DFT results

r2SCAN meta-GGA predicts that Hg₂SnGeP₄ (I4̄, No. 82) has an atomic volume of 24 Å^3/atom.
SG4 predicts that WMoPd₄ (P4/mmm, No. 123) has an atomic volume of 15 Å^3/atom.
rev-vdW-DF2 gives Sb₄Se₃ (R3̄m, No. 166) ((0001) plane strained biaxially by +3%) an atomic volume of 29 Å^3/atom.
PET-OMat-S (machine-learned potential) predicts that Hf₂Fe₂Ir₂AlGa (P4̄m2, No. 115) has an atomic volume of 15 Å^3/atom.
r2SCAN meta-GGA gives Sc2GaSb (Cmcm) (-1.2% uniaxial strain along [001]) an atomic volume of 23 Å^3/atom.
rev-vdW-DF2 predicts that I₂Br (C2, No. 5) ([100] axis strained uniaxially by +0.5%) has an atomic volume of 39 Å^3/atom.
DFT-LDA predicts that Pt₃SSe₂Te₃ (P3m1, No. 156) has an atomic volume of 21 Å^3/atom.
HSEsol gives NbMo₈ (I4/mmm, No. 139) ((001) plane strained biaxially by +1%) an atomic volume of 16 Å^3/atom.
HSE06 hybrid DFT predicts that In₇Pb₅ (Pmm2, No. 25) ((001) plane strained biaxially by +0.75%) has an atomic volume of 29 Å^3/atom.
r2SCAN meta-GGA gives V3Co2 (C2/c) an atomic volume of 12 Å^3/atom.
PET-OMat-S (machine-learned potential) gives La₄PtZn₂Pd (Pmm2, No. 25) an atomic volume of 27 Å^3/atom.
HSE06+D3 predicts that CS₂ (Cmce, No. 64) (at 1 GPa) has an atomic volume of 25 Å^3/atom.
HSE06 hybrid DFT gives Sc₂AsTe (P6₃/mmc, No. 194) an atomic volume of 23 Å^3/atom.
DFT (PBEsol) predicts that Sr₂HfNiO₆ (P4/mmm, No. 123) has an atomic volume of 12 Å^3/atom.
HSE06 hybrid DFT predicts that HgSc4P4Te (R3m) has an atomic volume of 20 Å^3/atom.
HSE06 hybrid DFT gives Ni₂PtAl₃ (P3m1, No. 156) ((101̄0) plane strained biaxially by +1%) an atomic volume of 14 Å^3/atom.
When Al2O3 (R-3c) is measured, the volume is 8.53 Å³/atom (diffraction). HSE06 hybrid DFT gives Al₂O₃ (Pnma, No. 62) an atomic volume of 11 Å^3/atom.
r2SCAN meta-GGA gives Mg₃InTe₄ (Cmmm, No. 65) an atomic volume of 27 Å^3/atom.
In the lab, C10H4N4S4 (P21/c) at ambient pressure shows a volume of 13.06 Å³/atom (291 K, diffraction). r²SCAN+rVV10 predicts that C₁₀H₄N₄S₄ (P2₁/c, No. 14) (at 4 GPa) has an atomic volume of 11 Å^3/atom.
DFT-LDA predicts that SrAlGeH (P3m1, No. 156) ((101̄0) plane strained biaxially by +2%) has an atomic volume of 19 Å^3/atom.
DFT (PBEsol) gives Mg4PbSiO8 (P3m1) an atomic volume of 12 Å^3/atom.
Measurements on LaGaO3 (R-3c) at ambient pressure find a volume of 11.91 Å³/atom (diffraction). HSE06 hybrid DFT gives rhombohedral perovskite LaGaO₃ (at 1.5 GPa) an atomic volume of 12 Å^3/atom.
DFT (PBEsol) gives TaNb₃Co₂Si₄ (C2, No. 5) an atomic volume of 14 Å^3/atom.
HSE06 hybrid DFT predicts that Al5As4Sb (I-4) (+1.5% uniaxial strain along [001]) has an atomic volume of 24 Å^3/atom.